DFT results

Within HSE06, Rb$_2$BiInS$_4$ (P2/c) is found to have a calculated minimum vertical gap between the valence and conduction bands of 2.96 eV and a calculated E$_g$ (with SOC) of 2.12 eV.
Within HSE06, GaHfO$_3$ (P$\bar{3}$1m) is found to have a calculated minimum vertical gap between the valence and conduction bands of 4.41 eV and a calculated E$_g$ (with SOC) of 3.81 eV.
Ag$_2$MgNb$_2$O$_4$F$_6$ (P2$_1$/c) was studied in HSE06, where its calculated minimum vertical gap between the valence and conduction bands equals 3.45 eV and its calculated E$_g$ (with SOC) equals 3.40 eV.
La$_4$N$_2$S$_3$ (Pnnm) was studied in HSE06, where its calculated minimum vertical gap between the valence and conduction bands equals 2.54 eV.
Within HSE06, SrGeN$_2$ (P2$_1$/c) is found to have a calculated minimum vertical gap between the valence and conduction bands of 4.01 eV and a calculated E$_g$ (with SOC) of 3.94 eV.
Hg$_3$O$_2$F$_2$ (P4$_2$/mbc) was studied in HSE06, where its calculated minimum vertical gap between the valence and conduction bands equals 2.71 eV.
LaSiTe$_3$ (R$\bar{3}$) was studied in HSE06, where its calculated minimum vertical gap between the valence and conduction bands equals 1.73 eV and its calculated E$_g$ (with SOC) equals 1.51 eV.
Within HSE06, Sr$_4$GeTe$_2$ (Cc) is found to have a calculated minimum vertical gap between the valence and conduction bands of 1.37 eV and a calculated E$_g$ (with SOC) of 1.23 eV.
rock-salt CaTe (Fm-3m) was studied in r2SCAN+rVV10, where its calculated minimum vertical gap between the valence and conduction bands equals 3.01 eV.
Mg5Ga2Se8 (P2) was studied in HSE06, where its calculated minimum vertical gap between the valence and conduction bands equals 2.66 eV and its calculated E$_g$ (with SOC) equals 2.56 eV.
Within r2SCAN, Sr2TiGeO6 (Fm-3m) is found to have a calculated minimum vertical gap between the valence and conduction bands of 3.17 eV.
Within HSE06, La3GdW6O23S (P1) is found to have a calculated minimum vertical gap between the valence and conduction bands of 3.78 eV.
Within HSE06, CuGeP$_{14}$ (P$\bar{1}$) is found to have a calculated minimum vertical gap between the valence and conduction bands of 1.86 eV and a calculated E$_g$ (with SOC) of 1.86 eV.
Cu$_2$MgTiO$_4$ (C2/m) was studied in HSE06, where its calculated minimum vertical gap between the valence and conduction bands equals 2.15 eV.
LaMg$_2$TaO$_6$ (P4$_2$/n) was studied in HSE06, where its calculated minimum vertical gap between the valence and conduction bands equals 5.62 eV.
CsAl3Sb2Te2 (P42/mmc) was studied in HSE06+D3, where its calculated minimum vertical gap between the valence and conduction bands equals 1.70 eV, its calculated E$_g$ (with SOC) equals 1.50 eV, its theoretical density equals 4.71 g cm⁻³ and its energy relative to competing phases equals 25 meV per atom.
Within HSE06, beta-cristobalite-type GeO$_2$ (I$\bar{4}$2d) is found to have a calculated minimum vertical gap between the valence and conduction bands of 6.00 eV, a calculated E$_g$ (with SOC) of 5.81 eV, a theoretical density of 3.50 g cm⁻³ and an energy relative to competing phases of 10 meV per atom. When GeO2 (amorphous) is measured, the optical gap is 5.6 eV (absorption edge, fused glass). When GeO2 (rutile, P42/mnm) is measured, the band gap is 4.68 eV (10 K, optical absorption) and the density is 6.26 g/cm³ (X-ray).
Within HSE06, CsRbSn$_2$P$_2$ (P2$_1$/m) is found to have a calculated minimum vertical gap between the valence and conduction bands of 0.85 eV and a calculated E$_g$ (with SOC) of 0.72 eV.
Within HSE06, LiZn$_2$BS$_4$ (Pna2$_1$) is found to have a calculated minimum vertical gap between the valence and conduction bands of 3.90 eV, a theoretical density of 3.32 g cm⁻³ and an energy relative to competing phases of 33 meV per atom.
Within HSE06, GeH6C2P2O6 (P63) is found to have a calculated minimum vertical gap between the valence and conduction bands of 6.82 eV.
Cd$_3$Al$_2$F$_{12}$ (Ia$\bar{3}$d) was studied in HSE06, where its calculated minimum vertical gap between the valence and conduction bands equals 6.77 eV.
Ag$_2$BeSnS$_4$ (I$\bar{4}$) was studied in HSE06, where its calculated minimum vertical gap between the valence and conduction bands equals 2.08 eV.
Sr$_6$Pb$_7$Mn$_{13}$O$_{39}$ (P1) was studied in HSE06, where its calculated minimum vertical gap between the valence and conduction bands equals 1.12 eV, its theoretical density equals 7.60 g cm⁻³ and its energy relative to competing phases equals 135 meV per atom.
LiSrBiMoO$_6$ (P2$_1$/m) was studied in HSE06, where its calculated minimum vertical gap between the valence and conduction bands equals 3.96 eV and its calculated E$_g$ (with SOC) equals 3.80 eV.